Computed values

We ran r2SCAN+rVV10 on Cs2NbBr6 (I4/mmm, no. 139) and found that its energy of formation is -1.59 eV/atom.
When Cs2TlF5 (P4/mmm, no. 123) is calculated with DFT (r2SCAN), the net moment is 0.00 μB/atom.
We ran r2SCAN+U on LiCoPO4 (Cc, no. 9) and found that its largest atomic moment is 2.53 μB, its magnetisation is 0.00 T and its lead of parallel spins over the best other order is -1.7 meV per magnetic atom. Experimentally, LiCoPO4 (olivine, Pnma) has an ordered moment of 3.35 μB (for Co). Experimentally, LiCoPO4 (olivine, orthorhombic, Pnma) has a saturation moment per atom of 0.5143 μB (along b, pulsed-field magnetization).
We ran DFT (r2SCAN) on Li3Sn (Fm-3m, no. 225) (metal: Li, role: anode, start: crystal) and found that its capacity for Li down to 0.05 V is 240 mAh/g and its change of volume with Li down to 0.05 V is 34 %.
When BaReF6 (R-3, no. 148) is calculated with DFT (r2SCAN), the energy of formation is -3.12 eV/atom.
When Re6BeB2 (I4/mcm, no. 140) is calculated with DFT (r2SCAN), the shear modulus is 171 GPa and the Young's modulus is 445 GPa.
We ran hybrid DFT (HSE06) on Th3P4-type Th3As4 and found that its calculated band gap is 0.61 eV. Measurements on Th3As4 (I-43d) find a band gap of 0.43 eV (experimental value quoted from the Gmelin handbook).
When Cs2AgCoBr6 (I4/mmm, no. 139) is calculated with r2SCAN+rVV10, the density is 5.09 g/cm³, the energy above competing phases is 27 meV/atom, the cohesive energy is 3.01 eV/atom and the states at Fermi level is 0.11 per eV per atom.
We ran DFT (r2SCAN) on LuYWO6 (P-1) and found that its net moment is 0.00 μB/atom.
We ran r2SCAN+rVV10 on Rb2TcI6 (Fm-3m, no. 225) and found that its calculated least direct gap is 1.00 eV.
When tetragonal YOF (P4/nmm, no. 129) is calculated with hybrid DFT (HSE06), the calculated band gap is 6.70 eV. In experiments on YOF (R-3m), the band gap is 7.2 eV (powder).
When LaMoO4Cl (Pc, no. 7) is calculated with hybrid DFT (HSE06), the calculated band gap is 4.14 eV.
When HgTl (Pm-3m, no. 221) is calculated with DFT (r2SCAN), the density is 11.94 g/cm³, the energy above competing phases is 8 meV/atom, the cohesive energy is 1.29 eV/atom and the states at Fermi level is 0.53 per eV per atom.
We ran DFT (r2SCAN) on LiNi(SeO4)2 (P-1, no. 2) and found that its density is 4.22 g/cm³, its energy above competing phases is 55 meV/atom and its cohesive energy is 3.77 eV/atom.
When Pt2B (P63/mmc, no. 194) is calculated with DFT-PBE, the energy of formation is -0.18 eV/atom.
We ran DFT-PBEsol on Mn2Ni3Ge3 (P63/mcm, no. 193) and found that its volume is 13.1 Å³/atom.
We ran r2SCAN+D4 on NH3S2Cl2 (P1, no. 1) and found that its net moment is 0.00 μB/atom.
When CoSbF6 (P2) is calculated with r2SCAN+U, the calculated band gap is 1.98 eV.
We ran r2SCAN+U on LiMnAlF7 (Cc, no. 9) (remark: the magnetic order is undecided) and found that its net moment is 0.40 μB/atom.
When Rb2Cd2O3 (P21/c, no. 14) (start: HSE06) is calculated with GW (G0W0@HSE06), the calculated band gap is 2.74 eV.
We ran mBJ on rhombohedral BiAlO3 (R3c) and found that its calculated excess of the least direct gap over the band gap in mBJ is 0.02 eV.
When Cu3FeCl6 (R-3, no. 148) is calculated with r2SCAN+rVV10, the energy of formation is -0.83 eV/atom.
We ran an optimally tuned hybrid (PBE-based, from PBEsol's permittivity) on HoAgSe2 (P3m1, no. 156) (permittivity: PBEsol) (remark: 4f levels left out) and found that its calculated excess of the least direct gap over the band gap, by the optimally tuned hybrid is 0.08 eV, its tuned share of exact exchange at short range is 36.3 % and its spread of the Wannier function that it's tuned on is 2.58 Å².
When OsO2 (I4/m) (compare: structure) is calculated with DFT-PBE, the volume in PBE is 11.72 Å³ per atom and the formation energy in PBE is -0.807 eV per atom. As measured, OsO2 (P42/mnm) has a volume of 10.75 Å³/atom (diffraction) and a formation enthalpy of -295.8 kJ/mol (298.15 K, solid-electrolyte emf with DSC heat capacity).
We ran r2SCAN+D4 on rhombohedral BiI3 and found that its density is 5.54 g/cm³ and its energy above competing phases is -141 meV/atom. As measured, it has a density of 5.778 g/cm³ (293 K).
When Mn2O3 (C2/c) is calculated with r2SCAN+U, the density is 5.05 g/cm³. Experimentally, Mn2O3 (bixbyite, Tl2O3 type, Ia-3) has a density of 5.032 g/cm³ (298 K, X-ray density).
When TbPd5In4 (C2/m) is calculated with DFT-PBE, the energy of formation is -0.61 eV/atom.
When Cs3Na2TiAs3 (C2/m, no. 12) is calculated with DFT-PBE, the calculated least direct gap is 0.87 eV.
When ordered NiSn0.2Si0.8 (Cmc21, no. 36) is calculated with DFT-PBEsol, the volume is 12.9 Å³/atom.
When CsHgI3 (P4/mbm) is calculated with r2SCAN+rVV10, the energy of formation is -0.91 eV/atom.
We ran DFT (r2SCAN) on Cs2CuO2 (I4/mmm) and found that its calculated band gap is 0.35 eV.
When Fe3O4 (Imma, no. 74) is calculated with r2SCAN+U+rVV10, the density is 5.15 g/cm³ and the energy above competing phases is -19 meV/atom. In experiments on Fe3O4 (spinel, Fd-3m), the density is 5.24 g/cm³ (X-ray density).